Calculated properties

compound; space group; case; theory; remark; result; observed
CaO6PbSn2; P4/mmm, No. 123; -; r²SCAN; -; calculated lowest direct bandgap 3.416 eV; -
CdO2Zn; P4/mmm, No. 123; -; PBE; doubtful; D(E) averaged from about 0.2 eV below to about 0.2 eV above EF 0.046 states/eV per atom; -
InGaSSe; -; sheet; PBE; without LO-TO splitting; highest Γ-point phonon frequency 303 cm-1; -
alpha-manganese sulfate; -; AFM, alternating (001) planes; r²SCAN; -; magnetization M 0.00 μB/atom; -
HfTiN2; P4/mmm; +0.8% uniaxial strain along [110]; PBE; without LO-TO splitting; highest Γ-point phonon frequency 549 cm-1; -
IrO2 (iridium oxide); P42/mnm, No. 136; ε_biax = -1.5% in the (001) plane; PBEsol; -; "a 4.417 angstrom; lattice parameter c 3.196 angstrom; ρ 11.95 g/cm³; nearest-neighbor distance averaged over all atoms 1.940 angstrom; shortest Ir–X distance (X in the first shell) 1.940 angstrom; maximum distance from Ir to its first-shell neighbors 1.988 angstrom"; "unstrained IrO2 (rutile, P42/mnm): a = 4.51, c = 3.15 Å; unstrained IrO2 (tetragonal, P42/mnm): density 11.7 g/cm³ (298 K)"
CuSbS2 (copper antimony disulfide); Amm2, No. 38; -; PBE; doubtful: it includes the strain energy of another functional's geometry; ΔHf -0.02 eV/atom; CuSbS2 (Pnma): formation enthalpy -126.9 kJ/mol (powder, 298 K, EMF with a Cu+ solid electrolyte)
C2ILu3; P-3m1, No. 164; -; PET-OMAD-S (machine-learned potential); without LO-TO splitting; highest Γ-point phonon frequency 514 cm-1; -